HSE06 gives rocksalt potassium chloride(0 0 1) (6.2 Å slab) a calculated electronic band gap of 6.15 eV. Experiment gives bulk KCl (Fm-3m) a band gap of 8.5 eV.
r2SCAN+D3(BJ) predicts that wurtzite aluminum nitride(10-10) (10.7 Å slab) has a calculated electronic band gap of 3.22 eV. As measured, bulk AlN (wurtzite, P63mc) has a band gap of 6.1 eV (0 K).